Nb₃TiCN₃ (P3m1), ε_[11-20] = -3.6%, uniaxial; PBEsol; volume per atom: 10.3 A^3/atom
Au (Fm-3m), ε_[110] = -1.2%, uniaxial; r²SCAN+D3(BJ); volume per atom: 17.2 A^3/atom; vs experimental value: unstrained Au (Fm-3m): volume = 16.88 Å³/atom (293 K, diffraction)
GaSc₄N₅ (I4/m); PBEsol; volume per atom: 10.9 A^3/atom
Hf5ZrSe8 (P1), -1% uniaxial strain along [001]; PBEsol; volume per atom: 21.2 A^3/atom
TiZrSe₄ (P2/m), -3% equibiaxial strain in (001); HSE06+D3(BJ); volume per atom: 20.9 A^3/atom; vs experimental value: unstrained TiZrSe4 (P2/m): volume = 23.13 Å³/atom (diffraction)
AgGaTe2 (I-42d), +1% biaxial strain in the (001) plane; PBEsol; volume per atom: 29.9 A^3/atom; vs experimental value: unstrained AgGaTe2 (I-42d): volume = 29.51 Å³/atom (diffraction)
Sb₂AgTe₄ (P3m1); rev-vdW-DF2; volume per atom: 31.4 A^3/atom
V₂MgO₂F₈ (C2/m); r²SCAN+D3(BJ); volume per atom: 13.7 A^3/atom
Al₄InP₄As (Imm2); SevenNet-l3i5 (machine-learned potential); volume per atom: 22.4 A^3/atom
Mg2Si (Fm-3m), +2.4% uniaxial strain along [111]; PBEsol; volume per atom: 21.4 A^3/atom; vs experimental value: unstrained Mg2Si (Fm-3m): volume = 21.22 Å³/atom (diffraction)
Nb8Ag (I4/mmm); SevenNet-0 (machine-learned potential); volume per atom: 18.4 A^3/atom
ZrLi₂Rb₂S₄ (C2); PBEsol; volume per atom: 25.9 A^3/atom
AgAu₂Sb (P4/mmm); rMS-RPBEl; volume per atom: 21.5 A^3/atom
WTi2S6 (P-31m); r2SCAN; volume per atom: 18.7 A^3/atom
Pb2Sn4Se5Te (P3m1); PET-OMAD-S (machine-learned potential); volume per atom: 27.8 A^3/atom
Al₃InN₄ (Pm), +3% equibiaxial strain in (001); MACE-MPA-0+D3(BJ) (machine-learned potential); volume per atom: 12.1 A^3/atom
ZnIn₅ (Pmma); MACE-MPA-0 (machine-learned potential); volume per atom: 25.6 A^3/atom
PtCoO2 (R-3m), -1% uniaxial strain along [1-100]; r2SCAN; volume per atom: 10.2 A^3/atom
NbPt6Sn (P4/mmm); HSE06; volume per atom: 15.9 A^3/atom
InB₄NP₄ (R3m); HISS; volume per atom: 12.5 A^3/atom
GeSi₅ (P2/c), +3% equibiaxial strain in (001); PBEsol; volume per atom: 21.1 A^3/atom
SiO₂ (P6₂22), ε_[0001] = -0.8%, uniaxial; BKS (force field); volume per atom: 13.8 A^3/atom; vs experimental value: unstrained SiO2 (P6222): volume = 13.23 Å³/atom (diffraction)
MnFe₂ (P-3m1); PBEsol; volume per atom: 10.7 A^3/atom
Zr₆N (P-31m), ε_[11-20] = -1%, uniaxial; SevenNet-0 (machine-learned potential); volume per atom: 21.2 A^3/atom
SnAlIrCa (Cmc2₁), at a pressure of 2 GPa; HISS; volume per atom: 20.1 A^3/atom
rock-salt SnTe; r2SCAN; volume per atom: 32.3 A^3/atom; vs experimental value: volume = 31.55 Å³/atom (diffraction)
Sn₂PdNi (P2₁/m); PBEsol; volume per atom: 17.4 A^3/atom
C₁₄H₁₄Cl₂N₂OZn (P-1), at a pressure of 1 GPa; HSE06+D3(BJ) (remark: doubtful: the cell isn't fully relaxed); volume per atom: 9.9 A^3/atom; vs experimental value: C14H14Cl2N2OZn (P-1) at ambient pressure: volume = 11.29 Å³/atom (293 K, diffraction)
Ni₂Se (Cmcm), ε_[001] = -2%, uniaxial; rVV10; volume per atom: 15.9 A^3/atom
Pt₂MoSe₃Te₃ (P3m1); LDA; volume per atom: 22.3 A^3/atom
Al5NPAs3 (R3m), at 1.5 GPa; PBEsol; volume per atom: 19.4 A^3/atom
CrLiCs₂H₆ (P-3m1), spin-unpolarized; r2SCAN; volume per atom: 16.8 A^3/atom